Ta3Zr2C3Si2 (space group R3m) / PBEsol / volume: 14.0 Å³ per atom
PbSi4CGe4 (space group R3m, #160) / PBEsol / volume: 21.1 Å³ per atom
sodium niobate (space group P4mm, #99) / SevenNet-0 (machine-learned potential) / volume: 13.2 Å³ per atom; vs experiment: NaNbO3 (Pbcm): volume = 11.92 Å³/atom (diffraction)
Hf2NbN3 (space group P-3m1, #164) / PET-OMAD-S (machine-learned potential) / volume: 11.1 Å³ per atom
TaW3 (space group Ama2), +1.5% uniaxial strain along [001] / EAM (force field) / volume: 17.1 Å³ per atom
CoNiSn (space group P3m1, #156) / PBEsol / volume: 13.3 Å³ per atom; vs experiment: CoNiSn (P63/mmc): volume = 12.76 Å³/atom (diffraction)
Ga2AlAs3 (space group P3m1) / PBE+D4 / volume: 22.8 Å³ per atom
MgW (space group Cmmm, #65) / PET-OMat-S (machine-learned potential) / volume: 17.1 Å³ per atom; vs experiment: MgW (P2/c): volume = 32.58 Å³/atom (diffraction)
Ga2CS (space group P3m1) / LDA / volume: 15.5 Å³ per atom
WFeCu2Sb2 (space group P4mm, #99), +4.5% uniaxial strain along [110] / PBEsol / volume: 16.2 Å³ per atom
Sn2Si (space group Imm2, #44) / r2SCAN / volume: 29.6 Å³ per atom
cubic niobium-tin, at 9 GPa / PBEsol / volume: 17.4 Å³ per atom; vs experiment: Nb3Sn (Pm-3n) at ambient pressure: volume = 18.33 Å³/atom (diffraction)